Computed values

Be₆S₅O [#157] (-0.8% biaxial strain in the (0001) plane) was studied in r²SCAN+D3(BJ), where its cell volume per atom equals 12.6 Å3/atom.

Within MACE-MPA-0 (machine-learned potential), Ir2InCd [P4/mmm] is found to have a cell volume per atom of 17.0 Å3/atom.

Within SCAN+rVV10, lithium barium tin oxide (Li₂BaSnO₄) [#121] is found to have a cell volume per atom of 13.8 Å3/atom.

FeSi [Pm-3m] (at 3 GPa) was studied in HSE, where its cell volume per atom equals 9.9 Å3/atom.

lanthanum scandium selenide (LaScSe₂) [#160] was studied in r²SCAN, where its cell volume per atom equals 24.4 Å3/atom.

Within MACE-MPA-0 (machine-learned potential), YScCu6 [P4/mmm] is found to have a cell volume per atom of 15.4 Å3/atom.

Within r²SCAN, Ga₃AlAsSb₃ [#25] is found to have a cell volume per atom of 27.3 Å3/atom.

Within GGA-PBEsol, Sc₂TeSe₃ [#1] (-4.5% biaxial strain in the (010) plane) is found to have a cell volume per atom of 23.5 Å3/atom.

In the lab, LaCuS2 (P21/c) shows a volume of 20.86 Å³/atom (diffraction). LaCuS2 [P3m1] was studied in r²SCAN, where its cell volume per atom equals 22.8 Å3/atom.

Within GGA-PBEsol, rubidium gold iodide (Rb₃AuI₂) [#139] is found to have a cell volume per atom of 46.3 Å3/atom.

beryllium cadmium telluride (BeCd₃Te₄) [#8] was studied in GGA-PBEsol, where its cell volume per atom equals 30.7 Å3/atom.

Y₂Hf₂Ru₃Ir intermetallic [#107] was studied in HSEsol, where its cell volume per atom equals 17.7 Å3/atom.

strontium magnesium nitride (SrMg₂N₂) [#164] (+2% biaxial strain in the (0001) plane) was studied in r²SCAN, where its cell volume per atom equals 14.8 Å3/atom.

When BaSiN2 (Cmce) is measured, the volume is 15.09 Å³/atom (150 K, diffraction). Within BLYP, BaSiN₂ [#122] is found to have a cell volume per atom of 15.5 Å3/atom.

ZrTa₂Mo₆ intermetallic [#162] was studied in PET-OMat-S (machine-learned potential), where its cell volume per atom equals 16.8 Å3/atom.

Ga₂AlAsSb₂ [#119] (-1% uniaxial strain along [110]) was studied in HSE, where its cell volume per atom equals 21.5 Å3/atom.

AuAg intermetallic [#166] was studied in SCAN+rVV10, where its cell volume per atom equals 16.8 Å3/atom.

Zn₂Al intermetallic [#164] was studied in LDA, where its cell volume per atom equals 14.4 Å3/atom.

Within r²SCAN+SOC, titanium tin nitride (Ti₃SnN₂) [#194] is found to have a cell volume per atom of 12.6 Å3/atom.

Within GGA-PBEsol, manganese platinum bromide (MnPtBr₆) [#148] is found to have a cell volume per atom of 25.0 Å3/atom.

Hf5ZrO6 [P-6] was studied in GGA-PBEsol, where its cell volume per atom equals 12.3 Å3/atom.

In experiments on unstrained WSe2 (P63/mmc), the volume is 20.26 Å³/atom (diffraction). 2H-WSe₂ (+3% uniaxial strain along [11-20]) was studied in r²SCAN+rVV10, where its cell volume per atom equals 21.1 Å3/atom.

Mg₂Pb₅Se₂Te₅ [#160] was studied in SevenNet-0 (machine-learned potential), where its cell volume per atom equals 40.3 Å3/atom.

Within rVV10, Sn₂TiSe₄Te₂ [#12] (at 4.5 GPa) is found to have a cell volume per atom of 25.4 Å3/atom.

indium bismuth oxide (InBiO₄) [#65] was studied in MACE-MPA-0+D3(BJ) (machine-learned potential), where its cell volume per atom equals 13.8 Å3/atom.

BaAg₂Ga₃ intermetallic [#191] was studied in HSE, where its cell volume per atom equals 21.9 Å3/atom.

Within LDA, V₃Mo₂ intermetallic [#166] is found to have a cell volume per atom of 13.5 Å3/atom.

CoCu₂Ag₂ intermetallic [#156] (at 16 GPa) was studied in MACE-MPA-0 (machine-learned potential), where its cell volume per atom equals 14.1 Å3/atom.

Within GGA-PBEsol, PdAuPtSn₂ intermetallic [#156] is found to have a cell volume per atom of 19.3 Å3/atom.

Within r²SCAN+D3(BJ), MgHg3S2Se2 [Fmm2] is found to have a cell volume per atom of 26.4 Å3/atom.

IrSCl [#156] was studied in vdW-DF-C09, where its cell volume per atom equals 18.7 Å3/atom.

Experimentally, CaCd2As2 (P-3m1) has a volume of 23.99 Å³/atom (diffraction). Within GGA-PBEsol, calcium cadmium arsenide (CaCd₂As₂) [#139] is found to have a cell volume per atom of 23.0 Å3/atom.